Computed values

PBEsol predicts that polar orthorhombic HfO2 (Pca21, no. 29) has a calculated smallest valence-to-conduction band gap at the same k-point of 4.559 eV. In the lab, HfO2 (monoclinic, P21/c) shows a smallest direct gap of 5.61 eV (powder, 300 K, diffuse reflectance).
PBE+D3(BJ) gives Hf2 Se6 Zr1 (P-31m, no. 162) a unit-cell edge length a of 6.445 Å, a lattice constant c of 6.067 Å, a calculated density of 7.015 g/cc, an average nearest-neighbor distance ⟨dNN⟩ of 2.668 Å, a shortest Zr nearest-neighbour distance of 2.686 Å and a longest Zr bond length in the first coordination shell of 2.686 Å.